DFT results

With MACE-MPA-0 (machine-learned potential), we obtain for zinc-blende ZnS (F-43m) (at 2 GPa) a cell volume per atom of 19.7 Å³ per atom. Experimentally, ZnS (F-43m) at ambient pressure has a volume of 19.78 Å³/atom (diffraction).

With PET-MAD-S 1.6 (machine-learned potential), we obtain for LaZn3PAs2 (P-6m2) a cell volume per atom of 28.0 Å³ per atom.

Calculations on Cd2HgTe3 (P3m1) with Stillinger-Weber (force field) yield a cell volume per atom of 33.9 Å³ per atom.

Calculations on SrNi2As2 (P4/nmm) with DFT (PBE) yield a cell volume per atom of 17.7 Å³ per atom.

Calculations on TiIrGe2 (Pmn21) with DFT (PBEsol) yield a cell volume per atom of 15.8 Å³ per atom.

With CHGNet 0.3.0 (machine-learned potential), we obtain for nickel (Fm-3m) a cell volume per atom of 10.8 Å³ per atom. Experiment gives it a volume of 10.94 Å³/atom (293 K, diffraction).

With EAM (force field), we obtain for CoNiCu (Imm2) (ε_biax = +1.5% in the (100) plane) a cell volume per atom of 11.5 Å³ per atom.

With EAM (force field), we obtain for B2 cobalt aluminide (Pm-3m) (at p = 12 GPa) a cell volume per atom of 10.2 Å³ per atom.